| crystal | space group | system | functional | remark | net magnetization [μ_B/atom] | observed |
|---|---|---|---|---|---|---|
| WNi7 | Fm-3m, No. 225 | uniaxial ε_[111] = +2.4%, ε⊥ = 0 | r²SCAN | doubtful | 0.21 | - |
| EuMg2 | P6/mmm, No. 191 | - | GGA-PBEsol | - | 2.41 | - |
| Co5PtCu | I4mm | +0.75% shear strain between [110] and [001] | r²SCAN | - | 1.39 | - |
| Ru6CoCu | Pm-3, No. 200 | - | GGA-PBEsol | doubtful | 0.15 | - |
| Fe4Co4SiGe3 | Cm, No. 8 | - | GGA-PBEsol | - | 0.83 | - |
| IrMn7 | Fm-3m, No. 225 | -1% uniaxial deformation along [001] | GGA-PBEsol | doubtful | 0.00 | - |
| HfMnRhFe | P4/nmm, No. 129 | - | r²SCAN | - | 1.14 | - |
| Co5CuAl4 | P4/mmm, No. 123 | - | LDA | - | 0.07 | - |
| Cr3MnSe8 | R-3m | - | vdW-DF2 | - | 0.81 | - |
| CrRuIr2 | P4/mmm, No. 123 | in the NbRuIr2 lattice | r²SCAN | doubtful | 0.22 | - |
| RhCo3Ni2 | Amm2, No. 38 | - | r²SCAN | - | 1.35 | - |
| D03 Fe3Ge | - | +1% equibiaxial strain in (110) | GGA-PBEsol | - | 1.30 | unstrained Fe3Ge (Fm-3m): saturation moment per atom = 1.323 μB (saturation magnetisation) |